DFT results

Crystal  Space group  Case  Method  Remark  Result  lab value
ZnTi$_2$N MAX phase  -  -  LDA  -  density of states N(E) averaged over approximately E$_F$ ± 0.2 eV 0.559 states/eV per atom  -
beta-BeO  -  +2% strain applied along the [110] axis  MN15  -  volume per atom 7 Å³ per atom  unstrained BeO (P42/mnm): volume 6.97 Å³/atom (diffraction)
HgAg$_2$GeTe$_4$  I-42m  -  PBEsol  without LO-TO splitting  highest-frequency Γ mode without LO–TO splitting 215 cm^-1  -
Mo$_5$Ta$_3$  Im-3m  -  vdW-DF3-opt1  -  calculated bandgap energy 0.0 eV  -